Simulation summary

## NbW2Ta (space group P4mm, tetragonal)
PBEsol results
ΘD (elastic): 332.5 K

## HfZrAs2P2 (space group Pm, monoclinic)
PET-MAD-S 1.6 (machine-learned potential) results
lowest zone-centre optic mode frequency (negative when imaginary): 83.28 1/cm

## SnSiC2 (space group P-4m2, tetragonal), in the GeSiC2 lattice
B3LYP results
calculated energy gap: 2.63 eV

## TiMoCo2 (space group Cmmm)
PBEsol results
volume per atom: 12.5 Å^3/atom

## SrGaSn (space group P63/mmc, hexagonal)
PBEsol results
E_f: -0.59 eV per atom

## Sn3Ge3N8 (space group R-3m, rhombohedral)
PBE results
Voigt–Reuss–Hill shear modulus: 121.7 GPa
E_Hill: 297.0 GPa
second-order elastic constant C11: 353.0 GPa
second-order elastic constant C12: 91.72 GPa
second-order elastic constant C13: 76.71 GPa

## BaSrTi2O6 (space group Pmm2, orthorhombic), at 9 GPa
PBEsol results
low-frequency dielectric constant: 279.9
measured: Ba0.5Sr0.5TiO3 (alloy, Pm-3m) at ambient pressure: static permittivity = 1164 (dielectric measurement at 1 kHz)

## PtAu (space group R-3m, rhombohedral), (0001) plane strained biaxially by -1.6%
PBEsol results
density of states N(E) averaged over approximately EF ± 0.2 eV: 0.524 states/eV per atom
average Fermi velocity: 6.938 10⁵ m/s
strain energy Es: 8.194 meV atom⁻¹
average in-plane normal stress (+ tensile, − compressive): -5.207 GPa

## Ta3NbN4O4 (space group Cm, monoclinic)
LDA+U results
hole effective mass (harmonic mean over directions): 1.018 m0

## GaSe, 2D sheet
r2SCAN results
conduction band minimum below the vacuum level: 3.58 eV

## VReS4 (space group P-3m1, trigonal)
LDA results
total magnetic moment per atom: 0.00 μB per atom

## Ga3PAsSb (space group P3m1, trigonal), in the In3PAsSb lattice
PBE results
remark: doubtful: the k-mesh, or the interpolation on it, may be too coarse
transverse elastic wave velocity in the polycrystal: 2.215 km s⁻¹
ΘD (elastic): 229.5 K

## CaScFe4 (space group F-43m, cubic)
PBEsol results
volume per atom: 14.2 Å^3/atom

## ScInSi2O7 (space group C2, monoclinic)
SevenNet-l3i5 (machine-learned potential) results
bulk modulus B: 153 GPa

## KNbSe3 (space group R3m, rhombohedral)
MACE-MPA-0+D3(BJ) (machine-learned potential) results
remark: without LO-TO splitting
highest-frequency Γ mode without LO–TO splitting: 220 1/cm

## Ba2ZrPbO6 (space group Fm-3m), at 5 GPa
PBE results
remark: doubtful
low-frequency dielectric constant: 42.2

## Sc2O3 (space group C2/m, monoclinic)
r²SCAN+rVV10 results
E_f: -3.85 eV per atom
measured: Sc2O3 (Ia-3): formation enthalpy = -1909.9 kJ/mol (298 K)

## Lu2YAlO6 (space group I4/m, tetragonal)
SevenNet-0 (machine-learned potential) results
remark: without LO-TO splitting
highest-frequency Γ mode without LO–TO splitting: 826 1/cm

## zinc-blende ZnSe (space group F-43m), +1.5% biaxial strain in the (001) plane
r2SCAN results
strain energy Es: 2.223 meV atom⁻¹
average in-plane normal stress (+ tensile, − compressive): 1.179 GPa

## SnBiSbSe4, 2D sheet
PBE+D3(BJ) results
remark: doubtful
conduction band minimum below the vacuum level: 4.86 eV

## LiInO2 (space group P4/mmm, tetragonal)
PBE results
remark: without LO-TO splitting
highest-frequency Γ mode without LO–TO splitting: 629 1/cm

## LaScSi2O7 (space group C2, monoclinic)
PBEsol results
calculated energy gap: 4.47 eV

## NiPS3 (space group C2/m, monoclinic)
PBEsol+U results
total magnetic moment per atom: 0.00 μB per atom

## D019 MgCd3
r²SCAN+SOC results
Fermi-level density of states: 0.254 states/eV per atom

## GaAl2H9 (space group P-3m1, trigonal)
PBE results
E_f: 0.10 eV per atom

## MoP (space group P-6m2, hexagonal), at 2.5 GPa
PBEsol results
a-axis length: 3.196 Å
lattice parameter c: 3.168 Å
ρ: 7.520 g/cm³
nearest-neighbor distance averaged over all atoms: 2.432 Å
measured: MoP (P-6m2) at ambient pressure: density = 7.271 g/cm³ (X-ray); MoP (hP2, P-6m2) at ambient pressure: a = 3.23 Å

## NbO2 (space group C2/m), +1.2% biaxial strain in the (100) plane
SevenNet-l3i5 (machine-learned potential) results
strain energy Es: 2.012 meV atom⁻¹
average in-plane normal stress (+ tensile, − compressive): 1.973 GPa

## Ge2SSe (space group P21/m, monoclinic), (001) plane strained biaxially by +3.6%
PW91 results
effective mass of electrons: 0.28 m0

## In3P2Sb (space group P3m1), -1% biaxial strain in the (0001) plane
PBEsol results
strain energy Es: 2.492 meV atom⁻¹
average in-plane normal stress (+ tensile, − compressive): -1.205 GPa

## TiTaCN (space group R3m, rhombohedral)
r²SCAN+rVV10 results
remark: doubtful: it includes the strain energy of another functional's geometry
E_f: -1.30 eV per atom

## Na2SnCSiO7 (space group P21/m)
PBEsol results
effective mass of electrons: 0.59 m0

## HfCrFe2 (space group P4/mmm, tetragonal), uniaxial [001] strain of -3.6%
r2SCAN results
remark: without LO-TO splitting
highest-frequency Γ mode without LO–TO splitting: 303 1/cm